NaTiO2 (R-3m): theory against experiment

Lattice constant c: calculated: PBEsol 19.74 Å | measured: 16.262 Å (295 K, powder diffraction)
Lattice constant a: calculated: PBEsol 3.018 Å | measured: 3.045 Å (295 K, powder diffraction)